First-principles data

1. alpha-quartz SiO2 (P3_221, no. 154), -1% biaxial strain in the (0001) plane: r²SCAN+D3(BJ) theoretical minimum direct band gap 6.799 eV [observed: unstrained SiO2 (P42/mnm): optical gap = 8.75 eV (single crystal, 290 K, optical absorption threshold)]
2. HfSnO4 (P4/mmm, no. 123): PBE0 theoretical minimum direct band gap 3.164 eV
3. rocksalt LiCl (Fm-3m, no. 225): PBE0 theoretical minimum direct band gap 8.716 eV [observed: band gap = 9.4 eV]
4. Ge5Si (P3m1, no. 156): GW (G0W0 from PBEsol) theoretical minimum direct band gap 0.970 eV
5. Pb3ZrSn2O9 (Pmm2), +1% biaxial strain in the (001) plane, other dimensions held: DFT-r2SCAN theoretical minimum direct band gap 2.570 eV
6. GeSi3C4 (Cm), +3% shear strain between [001] and [010]: AM05 theoretical minimum direct band gap 2.624 eV
7. Janus SnSSe (P3m1, no. 156): PBE0@PBE theoretical minimum direct band gap 2.623 eV
8. HfSSe (P3m1, no. 156), +2% uniaxial strain along [11-20], other dimensions held: GW (G0W0 from PBE) theoretical minimum direct band gap 2.424 eV
9. PbSrTi2O6 (P4/mmm, no. 123), at 5 GPa: DFT-HSE06 theoretical minimum direct band gap 2.750 eV
10. cuprite Cu2O: PBE0 theoretical minimum direct band gap 2.876 eV [observed: band gap = 2.06 eV (cuprite)]
11. ScTaO4 (P2_1, no. 4), on the lattice of YTaO4: SCAN theoretical minimum direct band gap 3.694 eV
12. rock-salt CaO (Fm-3m), at 3 GPa: HSE06@PBE theoretical minimum direct band gap 6.019 eV [observed: CaO (NaCl type, Fm-3m) at ambient pressure: smallest direct gap = 6.88 eV (single crystal, 2 K, direct gap at X point)]
13. La2LuScO6 (P-6m2, no. 187): DFT-HSE06 theoretical minimum direct band gap 5.087 eV
14. elpasolite K2NaAlF6: HSE06@PBE theoretical minimum direct band gap 9.414 eV
15. zincblende AgBr: PBE0 theoretical minimum direct band gap 2.679 eV [observed: AgBr (phase not stated): smallest direct gap = 4.44 eV (4.2 K, exciton peak plus binding energy, optical absorption)]
16. CsKBrI (P4mm, no. 99), +2% biaxial strain in the (100) plane: HSE06@PBE theoretical minimum direct band gap 4.938 eV